Calculated properties

tetragonal Al13Cu2Ni12Ge2(213) slab in P4/m, No. 83, no spin
functional: r2SCAN
surface energy: 1.49 J/m2

rhombohedral Sn3CaNaGeAs4 in R3m, No. 160
functional: r²SCAN+rVV10
bulk modulus: 47 GPa

tetragonal VPb2O4 in P4_2/mbc, No. 135
functional: HSE06
theoretical least direct gap: 2.49 eV

rhombohedral Ir6RuLa12(0001) slab in R-3, No. 148
functional: the study of adsorption in HSE06+D4 (starting from r²SCAN's structures)
adsorption energy of C by HSE06+D4: 2.67 eV
adsorption energy of CH3 by HSE06+D4: 0.37 eV
adsorption energy of C less that of CH3 by HSE06+D4: 2.30 eV

tetragonal Ru5W2SiB2 in P4/mbm, No. 127
functional: r2SCAN
bulk modulus: 332 GPa

Ba4Sr5Mn8TiO27 in R3m
functional: r2SCAN
largest atomic moment: 2.44 μB
magnetisation: 0.00 T
lead of parallel spins over the best other order: -123 meV per magnetic atom

rhombohedral InYS2 in R-3m, No. 166
functional: HSE06
net moment: 0.00 μB/atom

wurtzite magnesium telluride
functional: r²SCAN+rVV10
volume: 33.5 Å³/atom
experimental value: volume = 33.00 Å³/atom (diffraction)

black zinc diphosphide
functional: r2SCAN
density: 3.59 g/cm³
energy above competing phases: -121 meV/atom
cohesive energy: 3.08 eV/atom
experimental value: density = 3.55 g/cm³ (β, monoclinic)

tetragonal Ni2AcB2(105) slab in I4/mmm, No. 139, no spin
functional: PBEsol
surface energy: 1.58 J/m2

Gd7AlV8O32 in Fmm2
functional: HSE06
energy of formation: -3.01 eV/atom

monoclinic YAsO4 (yttrium orthoarsenate) in P2_1/c, No. 14
functional: r2SCAN
net moment: 0.00 μB/atom